formula	symmetry	case	method	remark	result	experiment
HfS3	P21/m	Ni substituting for S (site 3 of 3), 4.17% Ni	HSE	-	theoretical largest eigenvalue gap in the neighborhood of the Fermi level 1.836 eV; theoretical gap between the highest occupied and lowest unoccupied levels 1.836 eV	undoped HfS3 (monoclinic P2_1/m, P21/m): band gap 2.45 eV (single crystal, UV-VIS absorption)
SrAuZn2Ge	Fmm2	-	r²SCAN-L	-	average DOS within approximately ±0.4 eV of the Fermi level 0.309 states/eV per atom	-
Ge2Si	Pmm2	aluminum-for-silicon substitution (Al_Si) (site 1 of 4), site fraction 1/16	MS-PBEl	doubtful: it includes the strain energy of another functional's geometry	energy of substitution 0.4 eV	-
CoPd4Al5	P4/mmm	(110)-oriented surface, 8.5 Å thick layer	HISS	-	theoretical E_g 0.0 eV	-
Rb2In2As2O	C2/m	-	r²SCAN	-	bulk elastic modulus 29 GPa	-
Li3Hg2In3Se3S5	P1	-	GGA-PBEsol	-	longitudinal sound speed in the polycrystalline material 3.496 km/s; speed of sound (shear waves, polycrystal) 1.731 km/s; Debye characteristic temperature from elastic data 199.7 K	-
Cu3Al	Pmmn	-	r²SCAN	-	average DOS within approximately ±0.4 eV of the Fermi level 0.300 states/eV per atom	-
TaNb3Pt12	Fmm2	-	HSE	-	average DOS within approximately ±0.4 eV of the Fermi level 0.413 states/eV per atom	-
BaCuSn	P-6m2	Ni substituting for Cu, 1 in 8	r²SCAN	-	energy of substitution 0.4 eV	-
AcAt3	P63/m	(0001)-oriented surface, 4.9 Å thick layer	sX-LDA	doubtful: it includes the strain energy of another functional's geometry	γ_surf 0.2 J m⁻²	-
W2Mo8AlNi	P-1	-	HSE	-	theoretical E_g 0.0 eV	-
FeIr2Pd	R3m	(11-20) surface, 8.1 Å film	HSE	-	theoretical E_g 0.0 eV	-
Ag6Cu3Al2In	C2/m	-	GGA-PBEsol	-	atomic volume 15 Å³ per atom	-
Hg3Zn3Se3STe2	Cm	-	GGA-PBEsol	-	enthalpy of mixing ΔH_mix from the Cm end members Hg3Zn3Se4Te2 and Hg3Zn3S4Te2 -3.531 meV/atom	-
RhPt8	I4/mmm	Al substituting for Pt (next to 11 Pt and 1 Rh), 1 in 24	GGA-PBEsol	-	average DOS within approximately ±0.4 eV of the Fermi level 1.359 states/eV per atom	-
NaNiO6I	P312	(11-20)-oriented surface, 9.9 Å thick layer	GGA-PBEsol	-	γ_surf 1.2 J m⁻²	-